crystal, symmetry, system, theory, mean atomic volume [A^3/atom], expt.
orthorhombic ZnRuF7, P212121, -, r2SCAN+rVV10, 13.3, -
BeSiF6, R-3, -, r2SCAN meta-GGA, 9.2, -
trigonal MgBe8C3N2, P-3m1, -, r2SCAN meta-GGA, 7.0, -
Ru2Pd3Sb5, P21/m, -, r2SCAN+rVV10, 19.3, -
monoclinic Ga3Bi5, P2/m, -, r2SCAN+rVV10, 29.0, -
hexagonal RbNbO3, P63mc, -, r2SCAN meta-GGA, 15.1, RbNbO3 (P-1): volume 17.24 Å³/atom (diffraction)
trigonal Co3NiIn6, P3m1, no spin, r2SCAN meta-GGA, 17.4, -
orthorhombic FeCoSi, Pnma, -, r2SCAN meta-GGA, 11.1, -
hexagonal TaCrMnC2P, P63mc, -, r2SCAN meta-GGA, 11.1, -
cubic Zr2GeN4, Fd-3m, -, r2SCAN meta-GGA, 12.4, -
AlO(NO3), P63/m, -, r2SCAN meta-GGA, 15.6, -
triclinic Rb4Ti2NH2OF15, P1, -, r2SCAN meta-GGA, 15.0, -
orthorhombic Pd3Si, Cmcm, no spin, r2SCAN meta-GGA, 14.5, -
monoclinic Lu2RuO6, C2/c, -, r2SCAN meta-GGA, 12.1, -
orthorhombic VCu2Bi, Pmm2, -, r2SCAN+rVV10, 17.0, -
Mg3BeO4, Cmc21, -, HSE06 hybrid DFT, 8.8, -
cubic Cs2KFeF6, Fm-3m, -, r2SCAN+U, 18.5, -
monoclinic Sc2Sn2O5, C2/c, -, r2SCAN+rVV10, 15.4, -
orthorhombic Mn2Co3Al, Cmmm, -, r2SCAN meta-GGA, 11.9, -
cubic Cr3Co2SiC, Fd-3m, -, DFT (PBEsol), 10.1, -
CoPtGa2Te6, P21/m, -, r2SCAN+rVV10, 27.3, -
Na4WSe4S, Pna21, -, r2SCAN meta-GGA, 27.4, -
monoclinic Hf4PtSi5, P21/m, -, r2SCAN meta-GGA, 16.6, -
orthorhombic FeBeSi, Fdd2, -, r2SCAN meta-GGA, 9.6, -
cubic RuTeS, P213, -, r2SCAN+rVV10, 18.3, -
trigonal ScMg3TiSb4, P3, -, r2SCAN+rVV10, 26.3, -
monoclinic CN2S2Cl2, P21/m, -, r2SCAN+rVV10, 18.4, -
hexagonal YPtAl, P-6m2, -, r2SCAN meta-GGA, 20.6, -
rhombohedral TiAu6, R-3, -, r2SCAN meta-GGA, 17.1, -
tetragonal Cr6C, P4/mmm, -, r2SCAN meta-GGA, 11.7, -
orthorhombic Sr3O2, Fddd, -, r2SCAN meta-GGA, 23.0, -
triclinic ordered BiSb1.5P1.5, P1, -, r2SCAN+rVV10, 28.3, -